| crystal | space group | case | method | remark | result | measured |
|---|---|---|---|---|---|---|
| UAsS | P4/nmm | - | TM | - | net magnetization 0.80 μB per atom | saturation moment per atom = 0.39 μB (4.2 K, spontaneous moment from easy-axis magnetisation) |
| LaPdSb2 | P4/nmm, no. 129 | - | HSEsol | - | mean density of states in a window of roughly ±0.2 eV centred on E_F 0.506 states/eV per atom | - |
| KGa3 | F222, no. 22 | - | r²SCAN | - | calculated largest eigenvalue gap in the neighborhood of the Fermi level 0.409 eV; calculated HOMO-LUMO gap 0.409 eV | - |
| Ca2CdAsSb | Cmc21 | (100) surface, 4.4 Å film | HSEsol | doubtful: it includes the strain energy of another functional's geometry | surface energy γ 0.73 J m-2 | - |
| La3CoAl3Sn2 | P31m, no. 157 | - | mBEEF | doubtful: the average over energy may be far from the value at the Fermi level itself, and can even change the other way | mean density of states in a window of roughly ±0.4 eV centred on E_F 0.491 states/eV per atom | - |
| Ti3InN2 | P63/mmc, no. 194 | neutral V(Ti) (6-fold site), relative to the pure elements, supercell of 48 atoms | PBEsol | - | ΔE_f 3.68 eV | - |
| SrAg2GeS4 | I222, no. 23 | - | HSEsol | - | calculated band gap 1.33 eV | SrAg2GeS4 (tetragonal Ag2BaGeS4 type, I-42m): band gap = 1.73 eV (powder, diffuse reflectance) |
| chalcopyrite CdGeAs2 | I-42d, no. 122 | Si(Ge), 1 in every 8 substituted | r²SCAN | - | calculated largest eigenvalue gap in the neighborhood of the Fermi level 0.215 eV; calculated HOMO-LUMO gap 0.215 eV | undoped CdGeAs2 (I-42d): band gap = 0.57 eV |
| ordered GeS0.5Te0.5 | R3m, no. 160 | (11-20) facet, 8.0 Å thick | revTPSS | doubtful: it includes the strain energy of another functional's geometry | surface energy γ 0.20 J m-2 | - |
| Hf3V | Fm-3m, no. 225 | - | r²SCAN | doubtful: the cell is unstable against strain in DFT | bulk modulus K 130 GPa | - |
| VNbO4 | C2/m | - | HSE06 | - | separation of the closest pair of atoms 1.786 Å | - |
| ZrSnSe4 | Pmn21 | sheet, 2 layers | HSE06+D3(BJ) | doubtful | CBM depth below vacuum 5.97 eV | - |
| Ca3Au2Zn9 | C2/m | neutral Au interstitial, 28-atom cell | PBEsol | - | mean density of states in a window of roughly ±0.4 eV centred on E_F 0.354 states/eV per atom | - |
| VGeO4 | I41md, no. 109 | (110) facet, 6.6 Å thick | LDA+U | - | maximum local spin moment 1.060 Bohr magnetons | - |
| BaTeSe2 | C2/c, no. 15 | - | HSE06 | - | calculated largest eigenvalue gap in the neighborhood of the Fermi level 0.915 eV; calculated HOMO-LUMO gap 0.915 eV | - |
| Sc3As2S | Immm | (001) surface, 11.3 Å film | HSE06 | - | calculated band gap 0.00 eV | - |